DFT results

| crystal | symmetry | case | method | remark | result | measured |
|---|---|---|---|---|---|---|
| Ca1 Cl4 Mn1 | - | 2D sheet | HISS | - | ionization energy 8.69 eV | - |
| (110)-oriented Sc3 Y2 surface | I4/mmm, no. 139 | thickness t = 7.1 Å | r²SCAN | - | vacuum work function 2.94 eV | - |
| Se2 Zr1 | R-3m, no. 166 | 2D sheet, 2-layer | LDA | - | ionization energy 5.80 eV | Se2 Zr1 (P-3m1): ionisation energy = 6.12 eV (single crystal, (001) face, photoemission) |
| La2Au3CuAl4 | P-4m2 | - | PBEsol | - | cell volume per atom 19.9 Å3/atom | - |
| D019 Ni3In | - | arsenic substituting for nickel (AsNi), 1 out of 18 | r²SCAN | doubtful: the result may have an error that comes from the set-up or the analysis | average distance from the dopant site to its 12 nearest neighbors 2.673 Å | - |
| Cu1 Mg1 Ni1 Sc1 | F-43m, no. 216 | - | r²SCAN | - | average DOS within approximately ±0.2 eV of the Fermi level 0.642 states/eV per atom; average electron speed at the Fermi level 5.576 10⁵ m/s | - |
| Al1 O4 Ta1 | P2/c, no. 13 | - | WC | doubtful: it includes the strain energy of another functional's geometry | ΔE_f -2.97 eV per atom | - |
| (010)-oriented N2 Sc1 Ti2 surface | Immm, no. 71 | thickness t = 8.2 Å | HSE06 | - | calculated energy gap 0.00 eV | - |
| Cu2 Mg1 Se4 Sn1 | P-42m, no. 111 | - | r²SCAN+SOC | doubtful: the average over energy may be far from the value at the Fermi level itself, and can even change the other way | average DOS within approximately ±0.4 eV of the Fermi level 0.217 states/eV per atom | - |
| (100)-oriented C2 Fe1 Sc1 surface | P4/nmm, no. 129 | thickness t = 8.3 Å | HSE06 | - | calculated energy gap 0.00 eV | - |
| Ag1 Pd2 Sn4 | R-3m, no. 166 | gallium substituting for tin (GaSn) (10-fold site), 1 out of 16 | HSE06 | - | substitution energy -0.10 eV | - |
| Y2Hf2Ir3 | R-3m | (10-11) surface, 7.8 Å film | MACE-MPA-0 (machine-learned potential) | - | E_surf 1.45 J/m2 | - |
| Sc2ZnAl3 | P63/mmc | (10-10) surface, 4.6 Å film | HSE06 | - | vacuum work function 3.72 eV | - |
| Au1 Cu2 Pd5 | I4/mmm, no. 139 | - | vdW-DF2 | - | average DOS within approximately ±0.4 eV of the Fermi level 0.844 states/eV per atom | - |
| Cr1 Cs1 F6 Rb2 | Fm-3m, no. 225 | - | r²SCAN+rVV10 | doubtful: the cell and its end members may not have kept one structure | energy relative to the composition-weighted average of Rb3CrF6 and Cs3CrF6 in their Fm-3m forms 55.90 meV/atom | - |
| Pt5 Si2 Y2 | P4/mmm, no. 123 | calcium substituting for yttrium (CaY) (12-fold site), 1 out of 8 | PBEsol | - | average DOS within approximately ±0.4 eV of the Fermi level 0.384 states/eV per atom | - |